First-principles data

With PBEsol, we obtain for Hf₂O₈SiSn (Imm2) a hole effective mass (harmonic mean over directions) of 1.857 m_e.
With PET-OMat-S (machine-learned potential), we obtain for AlAs₃InTl (Cm) a Hill shear modulus of 26.33 GPa, a Young's modulus E in the Hill approximation of 67.10 GPa, a ν_VRH of 0.274, a polycrystalline longitudinal sound velocity of 3.880 km s⁻¹, a speed of sound (shear waves, polycrystal) of 2.164 km s⁻¹ and a θ_D from the mean sound velocity of 235.9 K.
As measured, AlO4Ta (C2/m) has a volume of 11.73 Å³/atom (diffraction). Calculations on AlO₄Ta (P4̄m2) with r²SCAN+D3(BJ) yield a volume of 9.7 A^3/atom.
Calculations on SnSiGeC (R3m) with PW91 yield a DOS at E_F of 0.040 states/eV per atom.
With PET-OMat-S (machine-learned potential), we obtain for Hf2GeSiO8 (I-4m2) (on the lattice of Hf2SnSiO8) a bulk modulus B of 158 GPa.
Calculations on a 2D form of SSnTe with PBE yield an average nearest-neighbor distance ⟨d_NN⟩ of 2.829 angstrom, a distance between the outermost atomic planes of 4.060 angstrom, a lattice constant a of 3.637 angstrom and a ⟨d_NN⟩ (Sn site, 6-fold coordination) of 2.942 angstrom.
In the lab, unstrained SeZn (F-43m) shows an electronic permittivity of 5.9 and a refractive index of 2.4 (mean value). Calculations on hexagonal SeZn (+1.5% biaxial strain in (0001), no Poisson relaxation) with PBEsol (remark: doubtful) yield an average high-frequency dielectric constant of 7.326 and a mean long-wavelength refractive index of 2.707.
With r²SCAN, we obtain for Cu₂Ir (I4/mmm) a mean density of states in a window of roughly ±0.2 eV centred on E_F of 0.820 states/eV per atom and a mean carrier speed at the Fermi energy of 3.978 10⁵ m/s.
With AM05, we obtain for KMgP (P4/nmm) a volume of 25.0 A^3/atom.
Calculations on L11 CuNi with PBEsol yield a mean density of states in a window of roughly ±0.2 eV centred on E_F of 0.863 states/eV per atom and a mean carrier speed at the Fermi energy of 3.463 10⁵ m/s.
With SCAN, we obtain for N₂NbTa (Imm2) a formation enthalpy of -1.27 eV/atom.
Measurements on MgGeN2 (Pna21) find a band gap of 4.28 eV (film, optical transmittance). Calculations on orthorhombic MgGeN2 (Pna21) (+3% biaxial strain in the (001) plane) with PBE0@PBE yield a computed smallest valence-to-conduction band gap at the same k-point of 4.207 eV.